Computed values

Within DFT-PBE, Pb₂SnSeTe₂ in P3̄m1, #164 is found to have a mass density of 7.329 g/cc, an average nearest-neighbor distance ⟨d_NN⟩ of 3.163 Å, an a of 4.525 Å, a length of lattice vector c of 11.08 Å and a ⟨d⟩ from the Sn site to its 6 NNs of 3.198 Å.
Within DFT-r2SCAN, PtMn in P4/mmm, #123 (ε_biax = +1% in the (110) plane) (remark: not the ground state) is found to have an electronic density of states near the Fermi level (within about 0.2 eV) of 0.266 states/eV per atom, an average Fermi velocity of 9.206 10⁵ m/s, a spin polarization near the Fermi level of -8.85 % and a largest on-site spin moment of 4.024 μB. As measured, unstrained PtMn (P4/mmm) has an ordered moment of 4.3 μB (for Mn, neutron diffraction).
ordered Hf₀.₅Zr₀.₅SiO₄ in Amm2, #38 was studied in DFT-PBEsol, where its m_e* equals 0.39 mₑ.
ordered MoS₀.₅Te₁.₅ in P3m1, #156 was studied in rev-vdW-DF2, where its computed VBM–CBM gap equals 0.24 eV.
Within MACE-MPA-0+D3(BJ) (machine-learned potential), MgIn2SiO6 in P-6m2 is found to have an atomic volume of 11.6 Å3/atom.
Within DFT-r2SCAN, TaReS2Se2 in P3m1 is found to have an electronic density of states near the Fermi level (within about 0.2 eV) of 0.664 states/eV per atom.
ScTaO4 in P-4m2 (on the lattice of AlTaO4) was studied in DFT (LDA) (remark: doubtful), where its average nearest-neighbor distance ⟨d_NN⟩ equals 1.983 Å.
Within HSE06@PBE, Li₈Se₃O in Pm3̄m, #221 (using the Li₈S₃O cell parameters) is found to have a computed VBM–CBM gap of 3.40 eV.
Within PBE+U, Gd₃Cu₈In in P6₃/mmc, #194 is found to have a computed gap between occupied and unoccupied bands at the sampled k-points (may overestimate the band gap, reported as 0 below 0.1 eV) of 0.00 eV.
Within AM05, In₄NPAs₂ in P1, #1 (ordering with Cm symmetry, 54% of pairs unlike) is found to have an atomic volume of 24.4 Å3/atom.
Within PBE+D3(BJ), Ge2CO6 in C2 (-1.6% biaxial strain in the (001) plane) is found to have a computed lowest direct band-gap energy E_dir of 3.954 eV.
Within DFT-PBEsol, In₅AlP₂Sb₄ in P3m1, #156 (remark: doubtful: it includes the strain energy of another functional's geometry) is found to have a formation energy from the elements of -0.08 eV per atom.
Within GW (G0W0@PBE), MgZnO2 in Pmn21 is found to have a computed lowest direct band-gap energy E_dir of 3.493 eV. Experiment gives MgZnO2 (alloy, P63mc) a band gap of 4.5 eV (film).
ordered NbAs₀.₁₂₅P₀.₈₇₅ in C2, #5 ([100] axis strained uniaxially by +1.5%) was studied in DFT-PBE, where its d_max from As to its first coordination shell equals 2.601 Å and its avg. transverse strain ε_T equals -0.324 %.
SrAg2ZrS4 in Cmm2 was studied in DFT-r2SCAN, where its formation energy from the elements equals -1.32 eV per atom.
MnFeCr₄S₈ in F4̄3m, #216 ([110] axis strained uniaxially by -2%) was studied in DFT-PBEsol (remark: not the ground state), where its atomic volume equals 17.1 Å3/atom.
Within optB88-vdW, B2 ZrRh is found to have an electronic density of states near the Fermi level (within about 0.2 eV) of 0.961 states/eV per atom and an average Fermi velocity of 5.449 10⁵ m/s.
tetragonal potassium hydrogen fluoride ([110] axis strained uniaxially by +0.75%) was studied in DFT-PBEsol, where its avg. transverse strain ε_T equals -0.161 %.
Within DFT-r2SCAN, BaPbTi₂O₆ in P4/mmm, #123 (remark: doubtful: it includes the strain energy of another functional's geometry) is found to have a formation energy from the elements of -2.98 eV per atom.
beta-quartz silicon dioxide (ε_biax = -1.6% in the (0001) plane) was studied in non-SCC DFTB (tight binding), where its lowest q = 0 optical phonon frequency ν_opt (minus sign if imaginary) equals -69.16 cm^-1.
Within SevenNet-0 (machine-learned potential), Mo₄Co₃Ni₅Sn₄ in P4̄3m, #215 is found to have a lowest q = 0 optical phonon frequency ν_opt (minus sign if imaginary) of -71.94 cm^-1.
CoPdNiSi₆ in Imm2, #44 ([010] axis strained uniaxially by +0.8%) was studied in MACE-MPA-0 (machine-learned potential), where its strain energy equals 0.224 meV atom⁻¹ and its uniaxial stress σ (positive in tension) equals 0.638 GPa.
A sheet of GeBiSbTe4 (+2% biaxial strain in its plane) was studied in DFT-PBEsol (remark: doubtful), where its EA equals 4.59 eV.
Fe4Ni in I4/mmm was studied in DFT-PBEsol, where its net spin moment equals 2.06 μB per atom. When Fe0.8Ni0.2 (alloy) is measured, the saturation moment per atom is 2.22 μB.
CoNi₂Si₆ in I4/mmm, #139 (+1% biaxial strain parallel to (110), zero out-of-plane strain) was studied in DFT-PBE, where its average nearest-neighbor distance ⟨d_NN⟩ equals 2.339 Å, its shortest Ni–X distance (X in the first shell) equals 2.345 Å and its d_max from Ni to its first coordination shell equals 2.380 Å.
Within DFT-HSE06, MgGeNP in P3m1, #156 is found to have a computed VBM–CBM gap of 2.15 eV.
Within DFT-PBEsol, palladium in Fm3̄m, #225 is found to have an electronic density of states near the Fermi level (within about 0.2 eV) of 2.270 states/eV per atom, an average Fermi velocity of 2.774 10⁵ m/s, a G_Hill of 52.77 GPa, a VRH-averaged elastic modulus E of 146.5 GPa, an elastic modulus C11 of 252.0 GPa and an elastic modulus C12 of 199.8 GPa. Experiment gives it a shear modulus of 43.6 GPa (fcc, 298 K, annealed), a Young's modulus of 124 GPa (298 K), a C11 of 222.13 GPa (single crystal, 293 K, ultrasonic) and a C12 of 176 GPa (fcc, 298 K).
Ba₂NbSnO₆ in P4/mmm, #123 (at p = 15 GPa) was studied in DFT-PBEsol, where its computed VBM–CBM gap equals 0.00 eV.
InGa2N3 in Cm (-1% biaxial strain in the (100) plane) was studied in DFT-PBE, where its d_max from Ga to its first coordination shell equals 2.061 Å and its (100) out-of-plane strain equals 0.510 %.
rock-salt niobium(IV) carbide was studied in revPBE, where its bulk modulus B equals 298 GPa. In experiments on it, the bulk modulus is 311 GPa (NaCl type).
Within AM05, zinc-blende cadmium(II) sulfide ([111] axis strained uniaxially by +1%) is found to have a strain energy of 0.543 meV atom⁻¹ and a uniaxial stress σ (positive in tension) of 0.699 GPa.
Within DFT-PBEsol, Cu₂PdSn in Fm3̄m, #225 is found to have a lowest q = 0 optical phonon frequency ν_opt (minus sign if imaginary) of 123.8 cm^-1.